Ge5HfN8 (space group I-4, #82); LDA; average volume per atom: 11.7 A^3/atom
LiBaH3 (space group Pm-3m); SevenNet-0+D3(BJ) (machine-learned potential); Hill-averaged shear modulus G_H: 31.61 GPa; Young's modulus (Voigt–Reuss–Hill average): 76.55 GPa; C11: 81.87 GPa; C12: 25.27 GPa; C44: 34.02 GPa; Hill-averaged Poisson ratio: 0.211
ZrHfGe2Se8 (space group C222, #21), under 1 GPa; PBEsol; unit-cell parameter a: 7.211 Å; unit-cell parameter b: 12.30 Å; unit-cell parameter c: 7.209 Å; ρ_calc: 5.437 g/cm^3; average nearest-neighbour interatomic distance: 2.540 Å; shortest Zr–neighbor distance in the first coordination shell: 2.616 Å
zinc-blende CuCl, +2% [001] uniaxial strain; PBE+D4 (remark: without LO-TO splitting); top zone-centre optical mode: 165 1/cm [measured: unstrained CuCl (F-43m): highest zone-centre phonon 166 cm⁻¹ (4.2 K, inelastic neutron scattering)]